{"formula": "full-Heusler NbFe2Al", "sg": "Fm-3m", "xc": "GGA-PBE", "volume [Å³ per atom]": 12.9}
{"formula": "CrGeTe3", "case": "freestanding sheet, +1.2% equibiaxial in-plane strain", "xc": "r²SCAN", "electron affinity [eV]": 4.56}
{"formula": "L12 Ni3Cu", "case": "P = 2 GPa", "xc": "MACE-MPA-0 (machine-learned potential)", "volume [Å³ per atom]": 11.1}
{"formula": "tetragonal ZnMg4O5", "sg": "I4/m, No. 87", "xc": "r²SCAN", "remark": "doubtful", "mh* (harmonic average over directions) [m0]": 2.280}
{"formula": "2H-Ge", "case": "+0.5% axial strain in the [11-20] direction", "xc": "revPBE", "softest optical mode frequency at q = 0 (negative if unstable) [1/cm]": 52.14}
{"formula": "trigonal Zn6Cd2S5Se3", "sg": "P3m1, No. 156", "case": "under biaxial strain of +1% in the (11-20) plane", "xc": "GGA-PBEsol", "mh* (harmonic average over directions) [m0]": 0.357, "elastic strain energy [meV/atom]": 1.366, "mean biaxial stress (tension positive) [GPa]": 1.157}
{"formula": "hexagonal Laves phase Fe2Sc", "case": "magnetic ordering: ferromagnetic", "xc": "DFT-LDA", "magnetic moment [μB/atom]": 0.75, "experiment": "Fe2Sc (P63/mmc): net moment 0.967 μB/atom (at 4.2 K, by magnetometry)"}
{"formula": "AlScO3 perovskite", "sg": "Pnma, No. 62", "xc": "MACE-MPA-0 (machine-learned potential)", "volume [Å³ per atom]": 9.5, "experiment": "volume 9.30 Å³/atom (293 K, diffraction)"}